At the rigid-ion Morse (force field) level, Mg3ZnO4 [R-3m, rhombohedral] (-0.5% [11-20] uniaxial strain) shows an average volume per atom of 9 A^3/atom.
According to LDA, β-tridymite silicon(IV) oxide has an average volume per atom of 17 A^3/atom. In experiments on it, the volume is 15.23 Å³/atom (diffraction).
According to GFN1-xTB (tight binding), CaF2-type nickel disilicide has a c11 of 96.61 GPa, a c12 of 97.40 GPa and a c44 of 18.07 GPa.
According to HSE06, Li4MnCo3O8 [R-3m, rhombohedral] (biaxial ε∥ = -1%, (0001) plane) has a net magnetization of 0.1 μB/atom.
According to PBE, Sr2ZrPbO6 [P4/mmm, tetragonal] (at the lattice parameters of Ba2ZrPbO6) (remark: without LO-TO splitting) has a maximum zone-center phonon frequency (no LO-TO splitting) of 700 cm⁻¹.
At the PBE level, InGa3O6 [Cm, monoclinic] (+0.8% [001] uniaxial strain) (remark: doubtful: the differences between the cells may be largely numerical noise or rounding) shows a me* of 0.20 m_0.
According to r²SCAN+D3(BJ)-ATM, β-GaAlO3 [C2/m, monoclinic] (biaxial ε∥ = +3.6%, (010) plane) (remark: without LO-TO splitting) has a maximum zone-center phonon frequency (no LO-TO splitting) of 765 cm⁻¹.
According to PBEsol, an isolated sheet of MoSSe (uniaxially strained in-plane by -0.75%, normal to a shortest lattice vector) has an average nearest-neighbour interatomic distance of 2.429 angstrom, a vertical distance between the top and bottom atoms of 3.231 angstrom, a distance from molybdenum to the closest atom in its first coordination shell of 2.391 angstrom, a maximum distance from Mo to its first-shell neighbors of 2.511 angstrom and a lateral strain ε_lat (in-plane) of 0.169 %.
According to rev-vdW-DF2, TiSn4S8Se2 [P3m1, trigonal] (remark: doubtful: the gap is so narrow that the bands may be inverted) has a hole effective mass (harmonic mean over directions) of 0.568 m_0.
According to PBEsol, C15 ScNi2 (biaxial ε∥ = +1%, (001) plane) has a density of states N(E) averaged over approximately EF ± 0.2 eV of 0.721 states/eV per atom, a total energy per atom referenced to zero strain of 1.582 meV/atom and a direction-averaged in-plane stress σip (positive for tension) of 1.984 GPa.
According to PBEsol, SnGe7 [R3m, rhombohedral] (under biaxial strain of +3% in the (0001) plane, other dimensions fixed) has an average nearest-neighbour interatomic distance of 2.508 angstrom, a distance from tin to the closest atom in its first coordination shell of 2.617 angstrom and a maximum distance from Sn to its first-shell neighbors of 2.672 angstrom.
At the PBE level, MgZn2O3 [P6_3mc, hexagonal] shows a calculated smallest direct gap of 1.484 eV. As measured, MgZn2O3 (alloy, P63mc) has a band gap of 3.99 eV (film, optical transmission).
At the PET-OMat-S (machine-learned potential) level, CsTaS3 [P6_3mc, hexagonal] (biaxial ε∥ = +2%, (0001) plane) shows a total energy per atom referenced to zero strain of 1.937 meV/atom and a direction-averaged in-plane stress σip (positive for tension) of 0.488 GPa.
According to PW91, SnPTe3 [P2_1/c, monoclinic] has a me* of 0.34 m_0.
According to LDA, Tl2SnCl6 (thallium hexachlorostannate) [Fm-3m, cubic] (under biaxial strain of -3.6% in the (001) plane, other dimensions fixed) has a total energy per atom referenced to zero strain of 18.53 meV/atom and a direction-averaged in-plane stress σip (positive for tension) of -3.853 GPa.
According to HSE06, an isolated sheet of GeBiSbTe4 (remark: doubtful) has an electron affinity χ of 4.9 eV.
At the LDA level, WS2 (tungsten(IV) sulfide) [P6_3/mmc, hexagonal] ([11-20] axis strained by +2%, remaining dimensions unchanged) shows a total energy per atom referenced to zero strain of 5.346 meV/atom and a uniaxial tensile stress (negative in compression) of 4.910 GPa.
According to PBEsol, Rb2Ni3S4 [Fmmm, orthorhombic] has an a-axis length of 5.808 angstrom, a lattice constant b of 9.859 angstrom, a unit-cell edge length c of 13.57 angstrom, a ρ_calc of 4.062 g/cm³, an average nearest-neighbour interatomic distance of 2.443 angstrom and a distance from sulfur to the closest atom in its first coordination shell of 2.179 angstrom. Experiment gives it a = 5.875, b = 9.926, c = 13.649 Å (powder XRD, on the paper's own axes).
At the SevenNet-0 (machine-learned potential) level, Ca2RuO4 (dicalcium ruthenate) [Cmce, orthorhombic] shows an average volume per atom of 13 A^3/atom. Measurements on Ca2RuO4 (Pbca) find a volume of 12.69 Å³/atom (diffraction).
At the LDA level, Ag2CuAl [P3m1, trigonal] (pressurized to 5 GPa) (remark: doubtful) shows an average band velocity magnitude at EF of 9.471 10⁵ m/s.
According to PBE+D4, InP (indium monophosphide) (under biaxial strain of +2% in the (001) plane, other dimensions fixed) has a hole effective mass (harmonic mean over directions) of 0.081 m_0, a total energy per atom referenced to zero strain of 8.736 meV/atom and a direction-averaged in-plane stress σip (positive for tension) of 2.633 GPa. As measured, unstrained InP (F-43m) has a hole mass of 0.56 m_e (300 K).
At the LDA level, PbSnZnTe3 [P3m1, trigonal] (remark: doubtful) shows a density of states N(E) averaged over approximately EF ± 0.2 eV of 0.133 states/eV per atom.
According to PBE, cubic hafnium(IV) oxide has a formation energy from the elements of -3.5 eV/atom. When HfO2 (phase not stated) is measured, the formation enthalpy is -1140 kJ/mol, or -3.94 eV/atom (298 K).
According to revPBE+D3(BJ), CdO [Fm-3m] has a calculated band gap Eg of 0.0 eV. In the lab, it shows a band gap of 0.84 eV (100 K, thermoreflectance).
At the PBE level, monoclinic zirconium(IV) molybdate [C2/c, monoclinic] shows an average volume per atom of 14 A^3/atom. Measurements on it find a volume of 13.00 Å³/atom (diffraction).
According to r2SCAN, NaLuTi2O6 [Amm2, orthorhombic] has an average volume per atom of 11 A^3/atom.
According to PET-MAD-S 1.6 (machine-learned potential), Sn2Si6C7Ge [P3m1] has an average volume per atom of 13 A^3/atom.
At the PBEsol+D3 level, In3AlN4 [Pc, monoclinic] (biaxial ε∥ = +1%, (001) plane) shows a calculated band gap Eg of 0.4 eV.
At the r²SCAN+rVV10 level, PbAs2O2Te2 [R-3m, rhombohedral] (remark: without LO-TO splitting) shows a maximum zone-center phonon frequency (no LO-TO splitting) of 347 cm⁻¹.
According to PBEsol, Mn2Te3 [R-3c, rhombohedral] (under biaxial strain of +1.6% in the (0001) plane, other dimensions fixed) has a net magnetization of 0.0 μB/atom.
At the PBE level, Hf2Zr3N5 [R-3m, rhombohedral] shows an average volume per atom of 12 A^3/atom.
According to PBE+D3(BJ), Cs2HgSe2 [Pbam, orthorhombic] has a calculated smallest direct gap of 1.993 eV. When it is measured, the optical gap is 2.9 eV (powder, diffuse reflectance onset).